{"formula": "Mo₂IrNi", "sg": "Pmm2", "xc": "PET-OMat-S (machine-learned potential)", "atomic volume [A^3/atom]": 14.2}
{"formula": "NiAs-type titanium monosulfide", "xc": "r2SCAN+rVV10", "atomic volume [A^3/atom]": 14.7, "experiment": "volume 15.18 Å³/atom (diffraction)"}
{"formula": "InAl₅P₆", "sg": "P3m1", "xc": "TPSSh", "computed VBM–CBM gap [eV]": 2.03}
{"formula": "TaPd", "sg": "P4/mmm", "xc": "WC", "density of states N(E) averaged over approximately EF ± 0.2 eV [states/eV per atom]": 0.754, "⟨vF⟩ [10⁵ m/s]": 5.109}
{"formula": "CoPd₃", "sg": "P4/mmm", "case": "-1% biaxial strain in the (001) plane", "xc": "CHGNet 0.3.0 (machine-learned potential)", "remark": "without LO-TO splitting", "top zone-centre optical mode [cm⁻¹]": 159}
{"formula": "sphalerite-type cadmium telluride", "case": "+1% biaxial strain in the (111) plane", "xc": "Stillinger-Weber (force field)", "atomic volume [A^3/atom]": 34.4, "experiment": "unstrained CdTe (F-43m): volume 34.01 Å³/atom (diffraction)"}
{"formula": "rutile-type magnesium hydride", "case": "at 4.5 GPa", "xc": "PET-OMAD-S (machine-learned potential)", "atomic volume [A^3/atom]": 9.3, "experiment": "MgH2 (P42/mnm) at ambient pressure: volume 10.27 Å³/atom (diffraction)"}
{"formula": "Lu₂CCl₂", "sg": "R3̄m", "case": "at 3 GPa", "xc": "r2SCAN+D3(BJ)", "computed direct band gap [eV]": 1.262}